* Hf₂ZrTiN₄ (C2/m), uniaxially strained by -2% along [100]: MACE-MPA-0 (machine-learned potential) volume 11.3 Å³/atom
* CuAgAsO₃ (Pc): PBEsol volume 12.4 Å³/atom
* Sr2Cu2O5 (Pbam), -1% uniaxial strain along [001]: r2SCAN+D3(BJ) volume 12.1 Å³/atom
* Ti (Cccm): PET-MAD-S 1.6 (machine-learned potential) volume 17.3 Å³/atom; vs experiment: Ti (P63/mmc): volume 17.66 Å³/atom (diffraction)